Calculated properties

Rh3Ga2Al2 (R-3m) by HISS+SOC → computed band gap 0.00 eV
TaSiC2 (Cm), (010) facet, 8.1 Å film by HSEsol → computed band gap 0.00 eV
Ti5Fe4Rh (P4/mmm), (110) surface, 6.2 Å film by GGA-PBEsol → computed band gap 0.00 eV
NaOsO3 (Pnma), (100) surface, 5.4 Å film by GGA-PBEsol → computed band gap 0.00 eV [experimental value: bulk NaOsO3 (Pnma): band gap = 0.1 eV (extrapolated to 0 K, by optical conductivity)]
K3CrH6 (Fm-3m), (110) facet, 11.9 Å film by HSE12s → computed band gap 3.89 eV
SrIr2As2 (I4/mmm), (100) facet, 4.0 Å film by GGA-PBEsol → computed band gap 0.00 eV
Zn3Hg4STe6 (Cm) by HSE06 hybrid DFT → computed band gap 0.69 eV
CrGe, thin (10-10)-oriented layer, about 12 Å thick by HSE06 hybrid DFT → computed band gap 0.00 eV
ZrNb3Al2C2 (P3m1), (11-20) facet, 6.3 Å film by HSE06 hybrid DFT → computed band gap 0.00 eV
Sc2ZrCoCu2Al3 (Amm2), (010) facet, 11.3 Å film by GGA-PBEsol → computed band gap 0.00 eV
FeRh2In (Fm-3m), (110) facet, 4.4 Å film by HSE12s → computed band gap 0.00 eV
V2CS (R-3m), (11-20) facet, 6.1 Å film by r2SCAN meta-GGA (remark: doubtful) → computed band gap 0.00 eV
CsPbAs (R3m), (010) facet, 15.3 Å film by HISS → computed band gap 0.87 eV
Ti3Ru (Fm-3m), (110) facet, 8.8 Å film by HSE06 hybrid DFT → computed band gap 0.00 eV
CsAuTeSe2 (C2/c), (001) facet, 14.5 Å film by HSE06 hybrid DFT → computed band gap 2.20 eV
TaNbSn4 (I422) by r2SCAN meta-GGA → computed band gap 0.00 eV
SrNi2In2 (C2/m), (001) facet, 9.6 Å film by HSE06 hybrid DFT → computed band gap 0.00 eV
YNiF5 (C2/c), (110) facet, 10.1 Å film by r2SCAN+rVV10 (remark: not the ground state) → computed band gap 2.56 eV
rhombohedral KO3I, (11-20) facet, 6.2 Å film by GGA-PBEsol → computed band gap 3.21 eV [experimental value: bulk KO3I (P1): optical gap = 4.02 eV (single crystal, 298 K, optical absorption edge)]
Ba4AuAg2 (C2/m), (110) surface, 13.8 Å film by HSE06 hybrid DFT → computed band gap 0.00 eV
In2AsSb (P4/nmm), (100) surface, 11.3 Å film by HISS → computed band gap 0.00 eV [experimental value: InAs0.50Sb0.50 (alloy, zinc blende, F-43m): band gap = 0.11 eV (film, 5 K, magneto-infrared transmission)]
Hf6In2N (P-3m1) by vdW-DF3-opt2 → computed band gap 0.00 eV
InGaS2 (C2/m) by DFT-LDA → computed band gap 0.91 eV
La2InGa (P4/mmm) by HSE06 hybrid DFT → computed band gap 0.00 eV
Zr2TiAl3 (P63/mmc), (10-10) surface, 9.3 Å film by HSE03 → computed band gap 0.00 eV
K2Rb2CdP2 (R3m) by N12-SX → computed band gap 1.49 eV
Fe2Pt, thin (001)-oriented layer, about 11 Å thick, with Co for the outermost Fe by HSE06 hybrid DFT → computed band gap 0.00 eV
FeNi5 (Cmmm) by GGA-PBEsol → computed band gap 0.00 eV
Ta5Sb4 (I4/m), (001) facet, 5.3 Å film by HISS → computed band gap 0.00 eV
YPdAuAg (I-4m2), (100) surface, 8.3 Å film by MS1 → computed band gap 0.00 eV
TaRhNiCu (I-4m2), (100) facet, 7.6 Å film by HSE12s → computed band gap 0.00 eV
Hf5Se6Te4 (Cm) by r2SCAN+D3(BJ) → computed band gap 0.00 eV